Computed values

## trigonal GST124
PET-MAD-S 1.6 (machine-learned potential) results
E$_f$: 0.03 eV/atom
measured: formation enthalpy -79.14 kJ/mol (layered tetradymite-like, 298 K, silver-saturated, extrapolated from 455-505 K, EMF of galvanic cells)

## RuCo$_2$NiSi$_4$ (R$\bar{3}$m)
WC results
remark: doubtful: it includes the strain energy of another functional's geometry
E$_f$: -0.48 eV/atom

## Co$_5$PtNi$_4$ (P3m1)
LDA results
remark: doubtful: it includes the strain energy of another functional's geometry
E$_f$: 0.06 eV/atom

## GeSiC2 (P3m1)
PBE results
E$_f$: 0.07 eV/atom

## Cd3ZnS3Se (Ima2)
r2SCAN results
E$_f$: -0.83 eV/atom

## MoReS$_4$ (P$\bar{6}$m2)
PET-OMat-S (machine-learned potential) results
remark: doubtful: it includes the strain energy of another functional's geometry
E$_f$: -0.56 eV/atom

## GeSb7 (R3m)
MACE-MPA-0 (machine-learned potential) results
E$_f$: 0.05 eV/atom

## RhNi$_2$Fe$_3$ (P3m1)
PET-OMat-S (machine-learned potential) results
E$_f$: 0.01 eV/atom

## Sr$_4$CuNiO$_6$ (Cmcm)
PBE+U results
E$_f$: -2.37 eV/atom

## Na$_2$ZnSnO$_4$ (P1)
MACE-MPA-0+D3(BJ) (machine-learned potential) results
E$_f$: -1.85 eV/atom

## Cd$_3$F$_2$Br$_4$ (I4/mmm)
PET-MAD-S 1.6 (machine-learned potential) results
E$_f$: -1.44 eV/atom

## Pb$_3$MgO$_4$ (P4/mmm)
r2SCAN results
E$_f$: -1.39 eV/atom

## SnOS (P4/nmm)
LDA results
E$_f$: -0.78 eV/atom

## ordered Zr$_{0.25}$Ti$_{0.75}$Se$_2$ (C222)
SevenNet-l3i5 (machine-learned potential) results
E$_f$: -1.00 eV/atom

## PtCu$_2$NiSi$_4$ (Pm)
PBE results
E$_f$: -0.23 eV/atom

## CsScMoWO$_8$ (P3m1)
PBE results
E$_f$: -2.51 eV/atom

## Nb$_2$VN$_3$ (P$\bar{6}$m2)
r2SCAN results
E$_f$: -1.32 eV/atom

## ordered Sn$_{1.5}$Ge$_{1.5}$N$_4$ (Pm)
PBE results
remark: doubtful: it includes the strain energy of another functional's geometry
E$_f$: 0.20 eV/atom

## TaTi$_3$Si$_4$ (Pmmm)
PBE results
remark: doubtful: it includes the strain energy of another functional's geometry
E$_f$: -0.43 eV/atom

## MgCrO$_3$ (Pm$\bar{3}$m)
PBE results
E$_f$: -1.80 eV/atom

## Ag$_2$In (P6$_3$/mmc)
PBE results
remark: doubtful: it includes the strain energy of another functional's geometry
E$_f$: 0.02 eV/atom

## In7AlAs8 (P-42m)
PBE+D3(BJ) results
E$_f$: -0.23 eV/atom

## HfWO$_4$ (Pc)
PBE results
E$_f$: -2.52 eV/atom

## Pb$_2$HfSnO$_6$ (Pmm2)
PBE results
E$_f$: -1.99 eV/atom

## ZrMoS$_4$ (P$\bar{6}$m2)
PET-OMAD-S (machine-learned potential) results
remark: doubtful: it includes the strain energy of another functional's geometry
E$_f$: -1.12 eV/atom

## TaWSe$_3$Te (P3m1)
LDA results
remark: doubtful: it includes the strain energy of another functional's geometry
E$_f$: -0.54 eV/atom

## K$_2$RbSbCl$_6$ (Fm$\bar{3}$m)
PET-MAD-S 1.6 (machine-learned potential) results
E$_f$: -1.67 eV/atom

## hafnium oxide (HfO$_2$) (P3$_1$21)
PBEsol results
E$_f$: -3.28 eV/atom
measured: HfO2 (P21/c): formation enthalpy -1145 kJ/mol (298 K, Barin thermochemical tables)

## Ni$_4$InGe (P$\bar{6}$m2)
PBE results
E$_f$: -0.12 eV/atom

## Nb$_3$Se$_4$, two-dimensional crystal
WC results
E$_f$: -0.60 eV/atom

## Sr$_2$MoMnO$_6$ (P4/mmm)
PBE results
remark: doubtful: it includes the strain energy of another functional's geometry
E$_f$: -2.36 eV/atom

## W$_2$Mo$_2$S$_7$Te (P3m1)
LDA results
remark: doubtful: it includes the strain energy of another functional's geometry
E$_f$: -0.94 eV/atom